Calculated properties

Re in Fm-3m was studied in PET-OMAD-S (machine-learned potential), where its Voigt–Reuss–Hill shear modulus equals 146.7 GPa, its VRH-averaged elastic modulus E equals 388.5 GPa, its elastic stiffness coefficient c11 equals 532.2 GPa, its elastic stiffness coefficient c12 equals 285.4 GPa, its elastic stiffness coefficient c44 equals 164.7 GPa and its ν_VRH equals 0.324. When Re (P63/mmc) is measured, the shear modulus is 186 GPa. When Re (hcp, P63/mmc) is measured, the Young's modulus is 470 GPa and the Poisson's ratio is 0.29 (298 K).
Pb3Y in Pm-3m was studied in PET-OMAD-S (machine-learned potential), where its Voigt–Reuss–Hill shear modulus equals 8.72 GPa, its VRH-averaged elastic modulus E equals 24.82 GPa, its elastic stiffness coefficient c11 equals 55.04 GPa, its elastic stiffness coefficient c12 equals 52.51 GPa, its elastic stiffness coefficient c44 equals 23.36 GPa and its ν_VRH equals 0.422.
HfZrNi4Si4 in Cmmm was studied in PET-OMAD-S (machine-learned potential), where its Voigt–Reuss–Hill shear modulus equals 65.17 GPa, its VRH-averaged elastic modulus E equals 173.5 GPa, its maximum zone-centre vibrational frequency of the computational cell equals 506.5 cm-1, its E_mix (ref. ZrNi2Si2 and HfNi2Si2, both I4/mmm) equals -0.163 meV atom⁻¹, its ν_VRH equals 0.331 and its v_L (polycrystal) equals 5.801 km s⁻¹.
rock-salt LaTe was studied in PET-OMAD-S (machine-learned potential), where its Voigt–Reuss–Hill shear modulus equals 14.88 GPa, its VRH-averaged elastic modulus E equals 41.98 GPa, its elastic stiffness coefficient c11 equals 164.5 GPa, its elastic stiffness coefficient c12 equals 35.17 GPa, its elastic stiffness coefficient c44 equals 1.74 GPa and its ν_VRH equals 0.411.
Within PET-MAD-S 1.6 (machine-learned potential), Nb4Ru2CN in P-3m1 is found to have a Voigt–Reuss–Hill shear modulus of 61.70 GPa, a VRH-averaged elastic modulus E of 170.0 GPa, an elastic stiffness coefficient c11 of 361.5 GPa, an elastic stiffness coefficient c12 of 117.6 GPa, an elastic stiffness coefficient c13 of 184.9 GPa and an elastic stiffness coefficient c33 of 404.8 GPa.
Within DFT (PBEsol), ScY3Sb4 in Pm-3m is found to have a Voigt–Reuss–Hill shear modulus of 37.70 GPa, a VRH-averaged elastic modulus E of 95.03 GPa, a maximum zone-centre vibrational frequency of the computational cell of 186.7 cm-1, an E_mix (ref. YSb and ScSb, both Fm-3m) of 24.63 meV atom⁻¹, a ν_VRH of 0.260 and a v_L (polycrystal) of 4.409 km s⁻¹.
Within DFT (PBEsol), CuAu-ordered GaSb0.5As0.5 is found to have a Voigt–Reuss–Hill shear modulus of 35.38 GPa, a VRH-averaged elastic modulus E of 88.64 GPa, a maximum zone-centre vibrational frequency of the computational cell of 239.5 cm-1, an E_mix (ref. GaSb and GaAs, both F-43m) of 31.08 meV atom⁻¹, a ν_VRH of 0.253 and a v_L (polycrystal) of 4.425 km s⁻¹.
rock-salt RbF in Fm-3m was studied in DFT (PBEsol), where its Voigt–Reuss–Hill shear modulus equals 14.44 GPa, its VRH-averaged elastic modulus E equals 37.16 GPa, its elastic stiffness coefficient c11 equals 59.70 GPa, its elastic stiffness coefficient c12 equals 13.61 GPa, its elastic stiffness coefficient c44 equals 10.47 GPa and its maximum zone-centre vibrational frequency of the computational cell equals 169.5 cm-1. Experimentally, it has a shear modulus of 12.84 GPa (rock salt, 295 K, Hill average of single-crystal constants, ultrasonic pulse), a Young's modulus of 33.35 GPa (NaCl structure, polycrystal, 298 K, Voigt-Reuss-Hill average of single-crystal constants, from single-crystal elastic constants), a C11 of 57 GPa (rock salt, single crystal), a C12 of 14 GPa (NaCl type, single crystal, 298 K) and a C44 of 9.52 GPa (NaCl structure, single crystal, adiabatic, extrapolated to 0 K).
cubic perovskite CsCdF3 in Pm-3m was studied in DFT (PBE), where its Voigt–Reuss–Hill shear modulus equals 23.51 GPa, its VRH-averaged elastic modulus E equals 61.46 GPa, its elastic stiffness coefficient c11 equals 92.07 GPa, its elastic stiffness coefficient c12 equals 33.63 GPa and its elastic stiffness coefficient c44 equals 20.32 GPa. Experiment gives it a shear modulus of 28.04 GPa (cubic perovskite, 298 K, Hill average of single-crystal elastic constants, ultrasonic pulse), a C11 of 107.8 GPa (elastic wave velocities), a C12 of 40.5 GPa (elastic wave velocities) and a C44 of 25 GPa (elastic wave velocities).
Ru3Ta in Pm-3m was studied in PET-OMAD-S (machine-learned potential), where its Voigt–Reuss–Hill shear modulus equals 124.0 GPa, its VRH-averaged elastic modulus E equals 325.7 GPa, its elastic stiffness coefficient c11 equals 399.2 GPa, its elastic stiffness coefficient c12 equals 235.7 GPa, its elastic stiffness coefficient c44 equals 164.0 GPa and its ν_VRH equals 0.313.
ordered In0.5Al0.5N in P3m1 was studied in DFT (PBEsol), where its Voigt–Reuss–Hill shear modulus equals 75.61 GPa, its VRH-averaged elastic modulus E equals 196.4 GPa, its elastic stiffness coefficient c11 equals 263.4 GPa, its elastic stiffness coefficient c12 equals 110.2 GPa and its elastic stiffness coefficient c13 equals 96.85 GPa.
Within PET-OMAD-S (machine-learned potential), La4PTe3 in Pm-3m is found to have a Voigt–Reuss–Hill shear modulus of 14.28 GPa, a VRH-averaged elastic modulus E of 39.38 GPa, a maximum zone-centre vibrational frequency of the computational cell of 164.0 cm-1, an E_mix (ref. LaTe and LaP, both Fm-3m) of 18.71 meV atom⁻¹, a ν_VRH of 0.379 and a v_L (polycrystal) of 3.363 km s⁻¹.
c-BP (at 10 gigapascals) was studied in PET-OMAD-S (machine-learned potential), where its Voigt–Reuss–Hill shear modulus equals 141.9 GPa, its VRH-averaged elastic modulus E equals 343.6 GPa, its elastic stiffness coefficient c11 equals 342.9 GPa, its elastic stiffness coefficient c12 equals 125.6 GPa, its elastic stiffness coefficient c44 equals 169.6 GPa and its ν_VRH equals 0.211. Measurements on BP (F-43m) at ambient pressure find a shear modulus of 136 GPa, a Young's modulus of 324 GPa, a C11 of 315 GPa (293 K), a C12 of 100 GPa (293 K) and a Poisson's ratio of 0.19. Measurements on BP (zincblende, F-43m) at ambient pressure find a C44 of 160 GPa (298 K, Brillouin scattering).
Within PET-OMAD-S (machine-learned potential), SrAgTeF in P4/nmm is found to have a Voigt–Reuss–Hill shear modulus of 21.06 GPa, a VRH-averaged elastic modulus E of 55.59 GPa, an elastic stiffness coefficient c11 of 90.79 GPa, an elastic stiffness coefficient c12 of 35.08 GPa, an elastic stiffness coefficient c13 of 40.36 GPa and an elastic stiffness coefficient c33 of 58.50 GPa.
Within PET-OMAD-S (machine-learned potential), wurtzite InP is found to have a Voigt–Reuss–Hill shear modulus of 29.91 GPa, a VRH-averaged elastic modulus E of 77.56 GPa, an elastic stiffness coefficient c11 of 106.1 GPa, an elastic stiffness coefficient c12 of 48.19 GPa, an elastic stiffness coefficient c13 of 36.11 GPa and an elastic stiffness coefficient c33 of 119.3 GPa. In experiments on InP (F-43m), the shear modulus is 33 GPa and the Young's modulus is 89 GPa.
wurtzite InN (+1.5% biaxial strain parallel to (0001)) was studied in DFT (PBEsol), where its Voigt–Reuss–Hill shear modulus equals 54.38 GPa, its VRH-averaged elastic modulus E equals 142.4 GPa, its elastic stiffness coefficient c11 equals 204.8 GPa, its elastic stiffness coefficient c12 equals 94.69 GPa, its elastic stiffness coefficient c13 equals 81.67 GPa and its elastic stiffness coefficient c33 equals 196.6 GPa. Measurements on InN (P63mc) find a C11 of 225 GPa (film, grazing-incidence inelastic x-ray scattering), a C13 of 108 GPa (film, grazing-incidence inelastic x-ray scattering) and a C33 of 265 GPa (film, grazing-incidence inelastic x-ray scattering). Measurements on unstrained InN (wurtzite, P63mc) find a C12 of 104 GPa (300 K).
MgCN2 in R-3m was studied in DFT (PBEsol), where its Voigt–Reuss–Hill shear modulus equals 25.31 GPa, its VRH-averaged elastic modulus E equals 70.22 GPa, its elastic stiffness coefficient c11 equals 149.2 GPa, its elastic stiffness coefficient c12 equals 45.58 GPa and its elastic stiffness coefficient c13 equals 61.53 GPa.
AlMoWTi in F-43m was studied in PET-OMAD-S (machine-learned potential), where its Voigt–Reuss–Hill shear modulus equals 32.80 GPa, its VRH-averaged elastic modulus E equals 93.10 GPa, its elastic stiffness coefficient c11 equals 203.3 GPa, its elastic stiffness coefficient c12 equals 186.3 GPa, its elastic stiffness coefficient c44 equals 73.59 GPa and its ν_VRH equals 0.419.
zinc-blende ZnS (at 10 gigapascals) was studied in DFT (LDA), where its Voigt–Reuss–Hill shear modulus equals 34.09 GPa, its VRH-averaged elastic modulus E equals 94.05 GPa, its elastic stiffness coefficient c11 equals 155.6 GPa, its elastic stiffness coefficient c12 equals 117.0 GPa and its elastic stiffness coefficient c44 equals 49.86 GPa. Experiment gives ZnS (F-43m) at ambient pressure a shear modulus of 31.5 GPa (295 K, Voigt-Reuss-Hill average of measured elastic constants) and a Young's modulus of 74.5 GPa (Cleartran grade). Experiment gives ZnS (sphalerite, F-43m) at ambient pressure a C44 of 44.6 GPa (single crystal, 298 K). Experiment gives ZnS (zincblende, F-43m) at ambient pressure a C11 of 104.6 GPa (300 K) and a C12 of 64.4 GPa.
rock-salt LaAs in Fm-3m was studied in PET-OMAD-S (machine-learned potential), where its Voigt–Reuss–Hill shear modulus equals 17.24 GPa, its VRH-averaged elastic modulus E equals 48.19 GPa, its elastic stiffness coefficient c11 equals 160.6 GPa, its elastic stiffness coefficient c12 equals 37.47 GPa, its elastic stiffness coefficient c44 equals 4.50 GPa and its maximum zone-centre vibrational frequency of the computational cell equals 122.5 cm-1.
Within DFT (PBEsol), ordered Sc0.5Al0.5N in R3m (-1.6% axial strain in the [1-100] direction) is found to have a Voigt–Reuss–Hill shear modulus of 53.11 GPa, a VRH-averaged elastic modulus E of 144.3 GPa, a strain energy of 2.008 meV atom⁻¹, a tension-positive uniaxial stress of -3.122 GPa and a ν_VRH of 0.359.
Within DFT (PBEsol), AlY2N3 in P-3m1 is found to have a Voigt–Reuss–Hill shear modulus of 96.86 GPa, a VRH-averaged elastic modulus E of 247.7 GPa, an elastic stiffness coefficient c11 of 320.9 GPa, an elastic stiffness coefficient c12 of 136.2 GPa and an elastic stiffness coefficient c13 of 96.69 GPa.
cubic Rb2Te (-2% axial strain in the [001] direction) was studied in DFT (PBEsol), where its Voigt–Reuss–Hill shear modulus equals 5.69 GPa, its VRH-averaged elastic modulus E equals 14.93 GPa, its strain energy equals 1.007 meV atom⁻¹, its tension-positive uniaxial stress equals -0.319 GPa and its ν_VRH equals 0.312.
Within DFT (PBEsol), ZB InAs is found to have a Voigt–Reuss–Hill shear modulus of 25.85 GPa, a VRH-averaged elastic modulus E of 67.19 GPa, an elastic stiffness coefficient c11 of 78.49 GPa, an elastic stiffness coefficient c12 of 44.49 GPa, an elastic stiffness coefficient c44 of 34.25 GPa and a ν_VRH of 0.299. Measurements on it find a shear modulus of 28 GPa, a Young's modulus of 76 GPa (polycrystal), a C11 of 83.29 GPa, a C12 of 45.26 GPa (single crystal, 293 K), a C44 of 39.59 GPa (zinc blende, 300 K) and a Poisson's ratio of 0.3.